We ran DFT-r2SCAN on Ga<sub>5</sub>PAs<sub>3</sub>Sb [R3m, No. 160] and found that its V/N is 23.4 Å3/atom.
When Cs<sub>2</sub>HgPo<sub>2</sub> [C2/m, No. 12] is calculated with PET-MAD-S 1.6 (machine-learned potential) (remark: doubtful: it relaxed to a cell whose proportions differ from the given one's by over 8%), the V/N is 51.4 Å3/atom.
When Li<sub>2</sub>Zn<sub>2</sub>AsP [Cm, No. 8] (ε_[100] = -1.2%, uniaxial) is calculated with DFT-r2SCAN, the E<sub>strain</sub> is 0.784 meV per atom and the uniaxial stress (tension positive) is -1.333 GPa.
We ran DFT-HSE06 on Al<sub>2</sub>ScSn [P4/mmm, No. 123] (remark: doubtful) and found that its Fermi velocity averaged over the Fermi surface is 6.449 10⁵ m/s.
When InAlBP3 [P3m1] (on the lattice of InAlBAs3) is calculated with LDA+SOC (remark: doubtful: the gap is so narrow that the bands may be crossed or inverted), the calculated E<sub>gap</sub> is 0.02 eV.
We ran DFT-r2SCAN on KAgSe [P4/nmm, No. 129] and found that its V/N is 26.1 Å3/atom. When KAgSe (P4/nmm) is measured, the volume is 25.84 Å³/atom (diffraction).
When LuOH [R-3m] is calculated with DFT-PBEsol, the CBM effective mass is 0.69 m_0.
When wurtzite AlN [P63mc] is calculated with RPA@r2SCAN, the formation energy per atom is -1.61 eV/atom. When it is measured, the formation enthalpy is -76.1 kcal/mol, or -1.65 eV/atom (298 K, dissociation pressure).